Simulation summary

crystal & space group & system & theory & remark & result & experimental value \\
\hline
D03 Fe3Ga & Fm-3m & Pt substituting for Fe (next to 4 Fe and 4 Ga), 1 in 24 & r²SCAN-L & doubtful: the average over energy may be far from the value at the Fermi level itself, and can even change the other way & DOS within ~0.4 eV of EF 0.813 states/eV per atom & - \\
YCu3P2 & P-3m1 & (11-20) surface, 7.9 Å film & hybrid DFT (HSE06) & doubtful & computed direct gap Eg,dir 0.906 eV & - \\
Ga2Al2PAs3 & Fmm2, No. 42 & - & DFT (r2SCAN) & - & a-axis length 7.951 Å; cell length b 7.952 Å; lattice constant c 11.23 Å & - \\
Cu2ZnSnS4 (copper zinc tin sulphide) & I-42m, No. 121 & substitutional As impurity at the Cu site, 1-in-10 replacement & r²SCAN+D3(BJ)+SOC & doubtful: it includes the strain energy of another functional's geometry & energy of substitution 3.20 eV & - \\
Zr2TiGa2(100) slab & P4/mbm, No. 127 & 10.5 Å thick layer & PET-OMat-S (machine-learned potential) & - & surface energy 1.96 J/m^2 & - \\
WIr2Al & P4/mmm, No. 123 & - & PET-MAD-S 1.6 (machine-learned potential) & - & shear modulus (VRH average) 148.7 GPa; modulus of elasticity (Hill average) 368.3 GPa; stiffness matrix element C11 474.2 GPa; stiffness matrix element C12 83.63 GPa; stiffness matrix element C13 163.4 GPa; stiffness matrix element C33 347.5 GPa & - \\
Rb2AgBiCl6 (rubidium silver bismuth chloride) & I4/m, No. 87 & (100) face, 7.3 Å thick layer & r²SCAN+D3(BJ)-ATM & - & surface energy 0.29 J/m^2 & - \\
UPdSb2 & P4/nmm, No. 129 & substitutional Ga impurity at the Sb site (4-fold site), 1-in-16 replacement & DFT-PBEsol & - & a-axis length 4.306 Å; lattice constant c 9.368 Å; mean distance between the dopant and its 4 nearest neighbours 2.602 Å; relative change in mean atomic volume -0.587 % & - \\
Sr3Mg9Zn2 & Immm & - & DFT (r2SCAN) & - & DOS within ~0.4 eV of EF 0.540 states/eV per atom & - \\
Ga2TeSe & P-1, No. 2 & neutral Se-on-Ga antisite (site 4 of 4), 32-site supercell & HSE06+D3(BJ) & - & computed largest eigenvalue gap in the neighborhood of the Fermi level 0.747 eV; computed gap between the highest occupied and lowest unoccupied levels 0.747 eV; total spin moment ms of the cell 1 Bohr magnetons; maximum spin magnetic moment on a single atom 0.380 Bohr magnetons & GaTe0.5Se0.5 (alloy, monoclinic, C2/m): band gap 1.8 eV (nanostructure, photoluminescence) \\
Au4Zn & R-3m & (10-11) surface, 10.0 Å film & HISS & doubtful: it includes the strain energy of another functional's geometry & surface energy 1.00 J/m^2 & - \\
BaLa2Cu & P-3m1, No. 164 & - & hybrid DFT (HSE06) & - & computed electronic band gap 0.00 eV & - \\
Mo3Ge2Si4 & I4/mmm, No. 139 & - & PET-OMat-S (machine-learned potential) & - & stiffness matrix element C44 153.8 GPa; ν_VRH 0.184 & - \\
Ga2B5P6Sb & R3m & neutral P vacancy (site 1 of 6), 42-atom cell & DFT (r2SCAN) & doubtful: a label or description may not fit the structure that was computed & computed gap between the highest occupied and lowest unoccupied levels 0.000 eV & - \\
Au2Ag3 & I4/mmm & Pt substituting for Ag (next to 4 Ag and 8 Au), 1 in 15 & vdW-DF3-opt1 & doubtful: it includes the strain energy of another functional's geometry & energy of substitution 0.19 eV & - \\
Sn3Ge3Se2Te4 & P1, No. 1 & neutral Te monovacancy (site 3 of 4), pure-element reservoirs, 24-atom supercell & DFT (r2SCAN) & doubtful: it includes the strain energy of another functional's geometry & defect formation energy 2.11 eV & - \\
ScTaCr4 & F-43m, No. 216 & substitutional Mo impurity at the Ta site, 12.5% Mo substitution & DFT-PBEsol & - & DOS within ~0.4 eV of EF 0.649 states/eV per atom & - \\
2H-tantalum disulphide & - & substitutional C impurity at the S site, 1-in-16 replacement & rVV10 & - & DOS within ~0.4 eV of EF 0.498 states/eV per atom & - \\
Fe6GaGe & P-6m2, No. 187 & - & DFT-PBEsol & - & DOS within ~0.4 eV of EF 0.799 states/eV per atom; near-EF spin polarization -11.01 %; maximum spin magnetic moment on a single atom 2.154 Bohr magnetons & - \\
Sr2BiF2 & - & (101)-oriented film, thickness t ≈ 8 Å (ordered-cell indices), Cl substitution at the outermost F sites & DFT (r2SCAN) & - & work function 2.85 eV & - \\
Ta4Pt4AlIn3 & P-43m & - & PET-OMat-S (machine-learned potential) & - & aggregate shear-wave velocity VS 2.202 km s⁻¹; elastic-constant Debye temperature TD 270.8 K & - \\
chalcopyrite copper indium disulfide & - & substitutional As impurity at the Cu site, 1-in-8 replacement & hybrid DFT (HSE06) & doubtful: it includes the strain energy of another functional's geometry & energy of substitution 2.99 eV & - \\
CdZn4S2Se3 & Imm2, No. 44 & - & hybrid DFT (HSE06) & - & a-axis length 3.998 Å; cell length b 4.015 Å; lattice constant c 28.53 Å; calculated density 4.894 g/cm3; ⟨dNN⟩ 2.428 Å; shortest nearest-neighbor distance 2.378 Å & - \\
MgBi2O6 & P42/mnm & Ni substituting for Bi, 1 in 8 & MVS & - & total spin moment ms of the cell 1.01 Bohr magnetons; maximum spin magnetic moment on a single atom 0.163 Bohr magnetons & - \\